Computed values

LaRuSnSi (P2<sub>1</sub>/m, monoclinic); PBEsol; Debye temperature Θ<sub>D</sub> from the average sound velocity: 321.7 K
W<sub>2</sub>VSnS<sub>8</sub> (Imm2, orthorhombic); r2SCAN; computed band-gap energy: 0.0 eV
MnP-type iridium monosilicide (Pnma, orthorhombic), uniaxial strain ε = +1.5% along [010]; PET-MAD-S 1.6 (machine-learned potential); volume: 14 Å³/atom [measured: unstrained IrSi (Pnma): volume = 13.99 Å³/atom (diffraction)]
NaSn<sub>2</sub>As<sub>2</sub> (R-3m, rhombohedral), uniaxial strain ε = -1.5% along [1-100]; r2SCAN; computed band-gap energy: 0.0 eV [measured: unstrained NaSn2As2 (R-3m): band gap = 0 eV (metallic, no gap)]
ReNi<sub>7</sub> (Fm-3m, cubic); PBEsol; DOS near E<sub>F</sub> (about ±0.2 eV): 1.555 states/eV per atom; spin polarization P close to the Fermi level: -23.27 %; shear modulus (VRH average): 103.6 GPa; E<sub>Hill</sub>: 273.5 GPa; elastic constant C<sub>11</sub>: 335.9 GPa; elastic constant C<sub>12</sub>: 212.9 GPa
MnPt<sub>3</sub> (P4/mmm, tetragonal), (001) biaxial strain, ε = +1.6%; SevenNet-0 (machine-learned potential); volume: 14 Å³/atom [measured: unstrained MnPt3 (Pm-3m): volume = 14.80 Å³/atom (diffraction)]
Ba<sub>2</sub>TaSnO<sub>6</sub> (P4/mmm, tetragonal); HSE06; heat of formation: -2.6 eV atom⁻¹
Ca<sub>2</sub>CoNi<sub>3</sub> (C2/m, monoclinic), +3.6% strain along [010], no Poisson relaxation; r2SCAN; magnetic moment: 0.0 μ_B/atom
PbSn<sub>2</sub>ZnTe<sub>4</sub> (Pmm2, orthorhombic); MS0 (remark: doubtful: it includes the strain energy of another functional's geometry); heat of formation: -0.2 eV atom⁻¹
Ni<sub>9</sub>AuSi<sub>2</sub> (P4/mmm, tetragonal); PBEsol; magnetic moment: 0.1 μ_B/atom
YV<sub>2</sub>Fe<sub>10</sub> (Immm, orthorhombic); PBE; cell parameter a: 4.676 Å; unit-cell edge length b: 8.422 Å; lattice parameter c: 8.500 Å
NiIr5 (Cmmm), -1% biaxial strain in the (001) plane; LDA; computed band-gap energy: 0.0 eV